Within LAK, TiHf3O8 (P2/m) (at 3 GPa) (remark: doubtful) is found to have an electron band mass of 1.79 m_e.
Pd9In2Sn (P-3m1) (on the lattice of Ag9In2Sn) was studied in LDA (VWN) (remark: doubtful), where its DOS within ~0.4 eV of EF equals 0.663 states/eV per atom.
Mg3ZnS4 (Pm-3m) (-0.75% biaxial strain in the (001) plane) was studied in RPBE (remark: doubtful), where its lowest optical-branch frequency at the BZ center (negative for an imaginary mode) equals -36.51 cm-1.
Experimentally, unstrained MgSnN2 (alloy, Fm-3m) has a band gap of 2.3 eV. Within hybrid DFT (HSE06), magnesium tin nitride (MgSnN2) (P3m1) (on the lattice of MgGeN2) is found to have a calculated band-gap energy of 1.39 eV.
WMoO5 (Amm2) was studied in DFT (LDA), where its ΔHf equals -2.39 eV atom⁻¹.
Within PET-OMAD-S (machine-learned potential), NbLi4O4 (I4/m) is found to have a mean atomic volume of 10.6 Å³/atom.
Within DFT-PBEsol, InAg9AuSb (Pm) is found to have an average nearest-neighbor distance at the 12-coordinate Sb site of 2.950 Å.
Within r2SCAN+rVV10, CuAu-I-type MnNi is found to have a DOS within ~0.2 eV of EF of 0.479 states/eV per atom, an average electron speed at the Fermi level of 4.452 10⁵ m/s, a spin polarization P close to the Fermi level of -33.41 % and a largest on-site spin moment of 3.835 μ_B.
Ga3As2Sb (I-4m2) was studied in DFT-PBEsol, where its crystal density equals 5.363 g/cc, its mean distance to the closest neighbouring atom equals 2.508 Å, its unit-cell edge length a equals 4.132 Å and its average nearest-neighbor distance at the 4-coordinate Ga site equals 2.527 Å.
MgZr2O5 (Cmcm) (+1.5% biaxial strain in the (001) plane) was studied in PBE+D2 (remark: doubtful), where its hole conductivity effective mass (directional harmonic mean) equals 1.088 m_e.
PdCoPAs (Pmm2) was studied in TPSS, where its DOS within ~0.2 eV of EF equals 0.524 states/eV per atom.
Within DFT-PBEsol, Ga2YBN4 (Cm) is found to have an electron band mass of 0.22 m_e.